Simulation summary

According to HSE, NaPr₂IrO₆ (No. 14) (remark: 4f levels left out) has a calculated Eg of 1.59 eV. According to r²SCAN, Sr₁₂Pd₆Bi (No. 204) has a calculated Eg of 0.00 eV. At the r2SCAN+rVV10 level, C₂₄H₈O₆ (No. 14) shows a calculated Eg of 1.19 eV. According to r²SCAN, MoPt₃Si₄ (No. 62) has a calculated Eg of 0.00 eV. At the HSE level, ZrFe₄Si₂ (No. 58) shows a calculated Eg of 0.00 eV. At the r2SCAN+rVV10 level, Cs3HgCl5 (I4/mcm) shows a calculated Eg of 3.11 eV. According to r²SCAN, KLiHg2F8 (P-1) has a calculated Eg of 1.00 eV. According to HSE, CuMoTeO6 (P21212) has a calculated Eg of 3.51 eV. According to HSE, CrMn₃P₄ (No. 6) has a calculated Eg of 0.00 eV. At the HSE level, CaMgZnF₆ (No. 163) shows a calculated Eg of 8.09 eV. According to HSE, KCaVO4 (Cmcm) has a calculated Eg of 5.29 eV. According to r²SCAN, Rh₅Ir (No. 65) has a calculated Eg of 0.00 eV. At the HSE level, Ba₅VN₅ (No. 12) shows a calculated Eg of 0.37 eV. As measured, FeNbO4 (phase not stated) has a band gap of 2.05 eV (indirect, photoelectrolysis quantum efficiency). According to HSE, FeNbO₄ (No. 33) has a calculated Eg of 3.57 eV. According to r2SCAN+rVV10, La₂SeS₂ (No. 164) has a calculated Eg of 2.43 eV. At the GW (G0W0 from r2SCAN) level, SrNb4O11 (P6322) shows a calculated Eg of 4.30 eV. According to r²SCAN, Cs₃EuF₇ (No. 8) has a calculated Eg of 0.26 eV. At the HSE level, C₁₂H₈CuN₂O₄ (No. 9) shows a calculated Eg of 4.00 eV. According to HSE, NiRh₂F₁₂ (No. 2) has a calculated Eg of 1.98 eV. According to HSE, BaCaPdO₃ (No. 12) has a calculated Eg of 2.11 eV. At the HSE level, Tl₃UNp₂Te₆ (No. 12) shows a calculated Eg of 0.86 eV. According to HSE, C₈H₁₀Br₃Cu₂NO₂ (No. 2) has a calculated Eg of 1.38 eV. According to HSE, TcTeS (No. 216) has a calculated Eg of 0.25 eV. When Ni3(PO4)2 (P21/c) is measured, the band gap is 4.74 eV (powder, diffuse reflectance). At the HSE level, Ni₃(PO₄)₂ (No. 2) shows a calculated Eg of 4.07 eV. According to HSE, Ac4N2Te2Se (C2/m) has a calculated Eg of 1.58 eV. According to HSE, Ni5O4(AsO4)2 (C2) has a calculated Eg of 1.23 eV. At the HSE level, Ac₄O₂Se₃F₂ (No. 164) shows a calculated Eg of 3.29 eV. According to HSE, Y₄N₂S₃ (No. 58) has a calculated Eg of 2.12 eV. At the HSE level, Na₆BiF₁₂ (No. 2) shows a calculated Eg of 2.80 eV. According to r2SCAN+rVV10, K₂NpPuTe₄ (No. 10) has a calculated Eg of 0.50 eV. According to HSE, C₉H₆IN (No. 14) has a calculated Eg of 3.19 eV. At the r2SCAN+rVV10 level, Ca₂PdAl (No. 160) shows a calculated Eg of 0.00 eV.